{"compound": "MgCd3Zn2O6", "space_group": "R3", "system": "Ag substituting for Cd, 1 in 12", "method": "BEEF-vdW", "total spin magnetic moment of the cell [μB]": 1, "largest on-site spin moment [μB]": 0.304}
{"compound": "F1 La1 S1(112̄0)", "space_group": "P6̄m2", "system": "4.1 Å thick", "experiment": "bulk F1 La1 S1 (tetragonal, PbFCl type, P4/nmm): optical gap 3.0 eV (diffuse reflectance)", "method": "HSE06", "calculated VBM–CBM gap [eV]": 2.66}
{"compound": "Br5 In1 K4", "space_group": "I4/m", "method": "HISS", "calculated E_g (direct) [eV]": 3.971, "harmonic average of the effective mass of holes over crystal directions [mₑ]": 0.752}
{"compound": "V3Mo2", "space_group": "R-3m", "system": "(11-20) surface, 6.3 Å film", "method": "HISS", "remark": "doubtful: it includes the strain energy of another functional's geometry", "surface energy σ [J m⁻²]": 3.28}
{"compound": "Hf2 Si1", "space_group": "I4/mcm", "system": "substitutional indium impurity at the silicon site, on 1 of 8 sublattice sites", "method": "r2SCAN+SOC", "DOS near E_F (about ±0.4 eV) [states/eV per atom]": 0.474}
{"compound": "Li1 S1 Sb1(010)", "space_group": "P2₁/m", "system": "10.9 Å thick", "method": "r2SCAN", "mean nearest-neighbour distance [Å]": 2.427, "z_max − z_min of the slab's atomic positions [Å]": 8.888, "minimum nearest-neighbour distance [Å]": 2.390}
{"compound": "Al1 Ga2 Hf1 Ni1 Ru2 Ti2", "space_group": "Amm2", "method": "AM05", "DOS near E_F (about ±0.4 eV) [states/eV per atom]": 0.613}
{"compound": "Al1 Ga3 N2 P2", "space_group": "Cm", "method": "LDA", "DOS near E_F (about ±0.4 eV) [states/eV per atom]": 0.078}
{"compound": "Ta3W2Mo4", "space_group": "P-3m1", "system": "Ti substituting for Ta (14-fold site), 1 in 12", "method": "PBEsol", "DOS near E_F (about ±0.4 eV) [states/eV per atom]": 0.521}
{"compound": "Au3 Hf2 Pd1(110)", "space_group": "P4mm", "system": "4.9 Å thick", "method": "HSE06", "electron work function [eV]": 4.50}
{"compound": "Rh1 Sn1 Zr6", "space_group": "Pm3̄", "system": "neutral antisite zirconium on the tin sublattice, supercell size: 32 atoms", "method": "PBEsol", "DOS near E_F (about ±0.4 eV) [states/eV per atom]": 1.159}
{"compound": "Sr2CuGe2O7", "space_group": "P-421m", "system": "(100) surface, 4.1 Å film", "method": "SOGGA", "valence band maximum below the vacuum level [eV]": 4.82}
{"compound": "Cu2 Na2 S4 Zr1", "space_group": "C2/m", "method": "SCAN+rVV10", "remark": "doubtful: it includes the strain energy of another functional's geometry", "formation energy [eV atom⁻¹]": -1.26}
{"compound": "HfZrSe2Te2", "space_group": "P-3m1", "system": "neutral Hf-on-Zr antisite, 48-atom cell", "method": "optB88-vdW", "DOS near E_F (about ±0.4 eV) [states/eV per atom]": 0.193}
{"compound": "Ba4 Ca2 Sr3(010)", "space_group": "C2/m", "system": "10.0 Å thick", "method": "HSE06", "calculated VBM–CBM gap [eV]": 0.00}
{"compound": "Au4 Cu1 Ga3 La2", "space_group": "P4̄m2", "system": "substitutional palladium impurity at the gold site (site 3 of 3), with 25% palladium", "method": "rSCAN", "DOS near E_F (about ±0.4 eV) [states/eV per atom]": 0.548}
{"compound": "MgSbSe2I", "space_group": "C2/m", "system": "(100) surface, 19.8 Å film", "method": "PBEsol", "calculated VBM–CBM gap [eV]": 0.92}
{"compound": "LaMnSbO6", "space_group": "P312", "method": "PBEsol+DMFT", "max. long-lived d moment (PM state) [μB]": 2.970, "maximum short-time (τ = 0) d-shell moment [μB]": 3.168}
{"compound": "CoP2O7", "space_group": "C2", "method": "r2SCAN+rVV10", "largest on-site spin moment [μB]": 3.292}
{"compound": "Al1 Cu4 Pt2", "space_group": "Cm", "method": "HSE06", "DOS near E_F (about ±0.4 eV) [states/eV per atom]": 0.286}
{"compound": "Al1 Au1 Nb1(112̄0)", "space_group": "P6̄m2", "system": "10.9 Å thick", "method": "PBEsol", "DOS near E_F (about ±0.2 eV) [states/eV per atom]": 0.687}
{"compound": "In1 Zr3", "space_group": "P6₃/mmc", "method": "r2SCAN", "a [Å]": 6.316, "length of lattice vector c [Å]": 5.200, "density [g cm⁻³]": 7.182, "mean nearest-neighbour distance [Å]": 3.124, "minimum nearest-neighbour distance [Å]": 3.112}
{"compound": "Al1 In1 P2(110)", "space_group": "I4̄2d", "system": "4.0 Å thick", "experiment": "Al0.5In0.5P (alloy, F-43m): smallest direct gap 2.69 eV (film, 5 K)", "method": "GW (G0W0 from r2SCAN)", "calculated E_g (direct) [eV]": 3.857}
{"compound": "shcherbinaite (V₂O₅)", "system": "(100) surface plane, 3.5 Å thick", "experiment": "V2O5 (Pmmn): electron affinity 6.46 eV", "method": "HSEsol", "electron affinity [eV]": 4.83}